{"formula": "Co5 Fe2", "sg": "I4/mmm", "xc": "DFT-LDA", "remark": "doubtful", "net magnetization [μB/atom]": 0.30}
{"formula": "CdZnSSe", "sg": "P3m1", "case": "-1.2% biaxial strain in the (0001) plane", "xc": "Stillinger-Weber (force field)", "total energy per atom referenced to zero strain [meV/atom]": 2.906, "average in-plane stress (tensile positive) [GPa]": -1.634}
{"formula": "CuGaSTe", "sg": "R3m", "case": "+2% uniaxial strain along [0001], other dimensions held", "xc": "GGA-PBEsol", "remark": "doubtful", "minimum first-shell coordination distance d_min of S [Å]": 2.227}
{"formula": "Al1 Ga3 O8 Zn2", "sg": "R3̄m", "case": "+1.5% (0001) biaxial strain, out-of-plane dimension fixed", "xc": "PBE0@PBE", "computed direct gap E_g,dir [eV]": 5.167}
{"formula": "Ga3 In1 N3 Sb1", "sg": "Pmm2", "case": "+1.6% [100] uniaxial strain", "xc": "GGA-PBE", "atomic volume [Å³/atom]": 16.2}
{"formula": "Cs2 I6 In1 K1", "sg": "Fm3̄m", "xc": "GLLB-SC", "conduction-band effective mass [m0]": 0.41}
{"formula": "BeBr2", "sg": "Ibam", "xc": "PBE0@PBE", "computed direct gap E_g,dir [eV]": 7.403}
{"formula": "Cu6ZnGe", "sg": "P-6m2", "xc": "GGA-PBE", "near-Fermi-level density of states (DOS, window half-width ≈ 0.2 eV) [states/eV per atom]": 0.304}
{"formula": "Ge3 Ni4 Si1", "sg": "P2₁/m", "xc": "PET-OMat-S (machine-learned potential)", "G_H [GPa]": 52.57, "Young's modulus E in the Hill approximation [GPa]": 140.1}
{"formula": "LiCaAlF₆ (LiCAF)", "sg": "P312", "xc": "SevenNet-l3i5 (machine-learned potential)", "atomic volume [Å³/atom]": 12.1, "expt.": "LiCaAlF6 (P-31c): volume = 11.63 Å³/atom (diffraction)"}
{"formula": "Cd5 Hg1 S5 Se1", "sg": "P3m1", "case": "pressurized to 0.5 GPa", "xc": "GGA-PBE", "atomic volume [Å³/atom]": 26.5}
{"formula": "Al2 Mo1", "sg": "I4/mmm", "xc": "MACE-MPA-0 (machine-learned potential)", "remark": "without LO-TO splitting", "maximum zone-center phonon frequency (no LO-TO splitting) [cm⁻¹]": 263}
{"formula": "Hf1 Li2 O6 W1", "sg": "C2", "xc": "GGA-PBE", "unit-cell edge length a [Å]": 5.120, "unit-cell edge length b [Å]": 9.791, "cell parameter along the c axis [Å]": 5.130, "crystal density [g cm⁻³]": 6.220, "mean NN distance [Å]": 1.979, "β (conventional cell) [degrees]": 101.4}
{"formula": "C2 N3 Nb4 Ti1", "sg": "R3m", "xc": "PET-MAD-S 1.6 (machine-learned potential)", "atomic volume [Å³/atom]": 10.9}
{"formula": "CdHgBe2S4", "sg": "P3m1", "case": "-0.75% uniaxial strain along [0001]", "xc": "PBE+rVV10L", "computed direct gap E_g,dir [eV]": 0.894}
{"formula": "Ge1 O8 Si1 Zr2", "sg": "R3m", "case": "pressurized to 6 GPa", "xc": "rigid-ion Morse (force field)", "atomic volume [Å³/atom]": 24.2}
{"formula": "Ga3B2NP4", "sg": "R3m", "case": "+6.75% shear strain between [0001] and [11-20]", "xc": "DFT-LDA", "computed energy band gap [eV]": 0.00}
{"formula": "α-Sr₃P₂O₈", "xc": "GGA-PBEsol", "crystal density [g cm⁻³]": 4.567, "mean NN distance [Å]": 1.761, "unit-cell edge length a [Å]": 5.374, "cell parameter along the c axis [Å]": 19.75, "average Sr-site bond length (first coordination sphere) [Å]": 2.657, "expt.": "density = 4.53 g/cm³ (trigonal), a = 5.378, c = 19.754 Å (diffraction)"}
{"formula": "Nb3 S7 Se1 W1", "sg": "P3m1", "xc": "PBE+D3(BJ)", "atomic volume [Å³/atom]": 18.7}
{"formula": "Ni6AuCu2Sn3", "sg": "Immm", "case": "-1% biaxial strain in the (100) plane", "xc": "MACE-MPA-0 (machine-learned potential)", "atomic volume [Å³/atom]": 13.7}
{"formula": "As1 Au2 O8 P1", "sg": "C2", "xc": "SevenNet-l3i5 (machine-learned potential)", "atomic volume [Å³/atom]": 15.9}
{"formula": "Ba2 O9 Sn3 Sr1", "sg": "P2/m", "case": "keeping the Ba₂SrTi₃O₉ lattice", "xc": "GGA-PBEsol", "remark": "doubtful", "m_h* (harmonic average over directions) [m0]": 1.165}
{"formula": "Na₃FeO₄ (sodium ferrate(V))", "sg": "Pmn2₁", "xc": "HSE03", "largest on-site spin moment [Bohr magnetons]": 2.489}
{"formula": "diamond cubic tin", "xc": "MACE-MPA-0 (machine-learned potential)", "G_H [GPa]": 10.71, "Young's modulus E in the Hill approximation [GPa]": 29.25, "single-crystal elastic constant C11 [GPa]": 48.08, "single-crystal elastic constant C12 [GPa]": 30.23, "single-crystal elastic constant C44 [GPa]": 12.10, "ν_VRH": 0.365, "expt.": "C11 = 69 GPa (inelastic neutron scattering), C12 = 29.3 GPa (gray tin), C44 = 36.2 GPa (semiconducting form); Sn (I41/amd): Young's modulus = 49.9 GPa (cast), Poisson's ratio = 0.36; Sn (β-Sn (white), I41/amd): shear modulus = 19.9 GPa"}
{"formula": "Fe3 Ir1 Ni1 Pt1", "sg": "P4mm", "xc": "GGA-PBEsol", "remark": "not the ground state", "crystal density [g cm⁻³]": 13.52, "mean NN distance [Å]": 2.486, "unit-cell edge length a [Å]": 3.034, "cell parameter along the c axis [Å]": 8.190, "⟨d⟩ from the Ir site to its 14 NNs [Å]": 2.737}
{"formula": "Al1 Ga1 S3", "sg": "Cm", "xc": "MACE-MPA-0 (machine-learned potential)", "G_H [GPa]": 31.67, "Young's modulus E in the Hill approximation [GPa]": 83.01, "ν_VRH": 0.310, "longitudinal wave velocity of the polycrystalline aggregate [km/s]": 5.935, "transverse elastic wave velocity in the polycrystal [km/s]": 3.111, "elastic-constant Debye temperature T_D [K]": 384.4}
{"formula": "1T-hafnium diselenide", "xc": "GW (G0W0@PBE)", "computed energy band gap [eV]": 1.00, "expt.": "band gap = 1.13 eV (1T octahedral layered)"}
{"formula": "C2 K1 La1 O6", "sg": "Cm", "case": "+3% (001) biaxial strain, out-of-plane dimension fixed", "xc": "AM05", "total energy per atom referenced to zero strain [meV/atom]": 7.637, "average in-plane stress (tensile positive) [GPa]": 2.785}
{"formula": "cubic lanthanum aluminate", "case": "keeping the YAlO₃ lattice", "xc": "MACE-MPA-0 (machine-learned potential)", "longitudinal wave velocity of the polycrystalline aggregate [km/s]": 8.236, "transverse elastic wave velocity in the polycrystal [km/s]": 4.698, "elastic-constant Debye temperature T_D [K]": 716.2}
{"formula": "Ruddlesden-Popper Sr₂ZrO₄", "sg": "I4/mmm", "case": "+2.4% (001) biaxial strain, out-of-plane dimension fixed", "xc": "r2SCAN meta-GGA", "computed energy band gap [eV]": 3.57}
{"formula": "Ge1 O2 Sn1", "sg": "Cmc2₁", "xc": "HSE06 hybrid DFT", "computed energy band gap [eV]": 2.22}
{"formula": "Ba1 Ca1 Hf1 O6 Ti1", "sg": "I4̄", "case": "-4.5% equibiaxial strain in (001)", "xc": "DFT-LDA", "remark": "doubtful", "total energy per atom referenced to zero strain [meV/atom]": 54.97}